DFT results

## orthorhombic SrSi$_{6}$N$_{8}$ (space group Imm2, no. 44)
PBEsol results
lattice constant a: 7.889 Å
lattice constant b: 9.300 Å
lattice constant c: 4.813 Å
measured: a = 7.855, b = 9.26, c = 4.801 Å (diffraction, on the paper's own axes)

## demicheleite-(I) (BiSI), (010) surface, 8.3 Å film
LAK results
remark: doubtful: it includes the strain energy of another functional's geometry
surface energy: 0.2 J/m2

## Li3CrO4 (space group Pmn21), F substituting for O (site 2 of 3), 12.5% F
PBEsol results
lattice constant a: 6.278 Å
lattice constant b: 5.448 Å
lattice constant c: 4.906 Å
mean distance from the doped site to its nearest neighbour: 1.906 Å
change in volume per atom: 0.826 %

## hexagonal WS$_{2}$ (space group P6$_{3}$/mmc, no. 194), 2D slab, 3 layers
LDA results
electron affinity: 4.3 eV
measured: WS2 (R3m): electron affinity 3.62 eV (film, 1 layer, inverse photoemission with UPS)

## trigonal MgZnO$_{2}$ (space group P3m1, no. 156), (11$\bar{2}$0) surface, 6.6 Å film
WC results
electron affinity: 3.3 eV

## Ge$_{2}$SSe, 2D slab
PBE results
theoretical widest gap near the Fermi level: 1.075 eV
theoretical gap between filled and empty levels: 1.075 eV

## monoclinic In$_{2}$Ga$_{2}$PAs$_{3}$ (space group Cm, no. 8), (010) surface, 8.2 Å film
PBEsol results
mean distance to the nearest neighbour: 2.450 Å
distance between the film's outermost nuclei: 7.099 Å
shortest distance between two atoms: 2.347 Å

## KNbO3 (space group Pm), under +2.25% of biaxial strain in the (001) plane
LDA results
remark: doubtful
lattice constant a: 3.889 Å
measured: KNbO3 (Pm): a = 4.05, b = 3.992, c = 4.021 Å (nanostructure, on the paper's own axes)

## hexagonal SiGe (space group P$\bar{6}$m2, no. 187), point defect $\mathrm{N_{Ge}}$, under +0.8% of biaxial strain in the (0001) plane, 1 in 18
PBEsol results
theoretical gap between filled and empty levels: 0.000 eV

## orthorhombic ZrO$_{2}$ (space group Pnma, no. 62)
HSE06@PBE results
theoretical widest gap near the Fermi level: 6.194 eV
theoretical gap between filled and empty levels: 6.194 eV
measured: ZrO2 (P21/c): band gap 5.5 eV

## zinc-blende AlN, (110) surface, 6.2 Å film
HSE06 results
electron affinity: 2.9 eV
measured: AlN (phase not stated): electron affinity 1.9 eV (clean surface, approximate)

## rhombohedral In$_{5}$P$_{3}$As$_{2}$ (space group R3m, no. 160)
PBEsol results
remark: doubtful: the gap is so narrow that the bands may be inverted
electron effective mass: 0.02 m_e